Simulation summary

formula; space group; case; theory; remark; result; observed
CuAu-ordered copper aluminum selenide; -; +1.6% [110] uniaxial strain; rVV10; -; calculated band gap 0.73 eV; unstrained CuAlSe2 (I-42d): band gap = 2.67 eV (direct)
SnHfS2Te2; P3m1, no. 156; -; r²SCAN; -; density of states within about 0.2 eV of the Fermi level 0.196 states/eV per atom; -
Al3Ga2P5; R3m, no. 160; -; r²SCAN; -; "lattice constant a 3.867 Å; lattice constant c 47.35 Å; density 3.049 g/cm³; mean distance to the nearest neighbour 2.366 Å"; -
CoCa2O3; P-3m1, no. 164; -; LDA; -; magnetic moment 0.50 μB per atom; -
MoZnN2; P6_3/mmc, no. 194; -; TPSSh; -; calculated band gap 0.77 eV; -
Zn2HgS3; Imm2, no. 44; -; HSE; -; calculated band gap 2.14 eV; -
Zr3Sb; Pm-3m, no. 221; -; GGA-PBEsol; -; volume 21.3 Å³ per atom; -
SiC; P3m1; -3% uniaxial strain along [11-20]; PBEsol+D3(BJ); -; calculated smallest direct gap 2.755 eV; unstrained SiC (3C, F-43m): smallest direct gap = 6.0 eV (298 K)
PdMgTe; F-43m, no. 216; -; r²SCAN; without LO-TO splitting; highest zone-center phonon 196 cm⁻¹; -
In3Sc2N5; Imm2, no. 44; -; r²SCAN; -; electron effective mass 0.27 electron masses; -
TiPbSc2O6; R3, no. 146; (0001) plane strained biaxially by +3.6%, remaining dimensions unchanged; HSE06+BSE; -; "binding energy of the lowest direct exciton 0.624 eV; energy of the lowest bright exciton 3.322 eV; refractive index at 589 nm with excitons 2.452"; -
GaBiCl6; P312; -; r2SCAN+D3(BJ); doubtful; electron effective mass 0.96 electron masses; -
NbB4; P6_3/mmc, no. 194; -; PBEsol+DMFT; -; "largest lasting moment of a d shell in the paramagnet 0.099 μB; largest instantaneous moment of a d shell 1.690 μB; mass enhancement of the quasiparticles 1.062"; -
IrCo5Sc2B4; Cmmm, no. 65; -; r²SCAN; -; mean distance from Co to its 4 nearest neighbours 2.042 Å; -
NaCsTe; P-6m2, no. 187; -; GGA-PBEsol; -; "hole mass (harmonic mean over directions) 0.606 m_e; shear modulus (Hill average) 7.75 GPa; Young's modulus (Hill average) 19.77 GPa; elastic constant C11 33.39 GPa; elastic constant C12 16.27 GPa"; -
zinc monoselenide; P3m1, no. 156; +1% isotropic strain within the (0001) plane; r²SCAN; without LO-TO splitting; highest zone-center phonon 243 cm⁻¹; unstrained ZnSe (zinc blende, F-43m): highest zone-centre phonon = 205 cm⁻¹ (powder, 300 K, Raman scattering)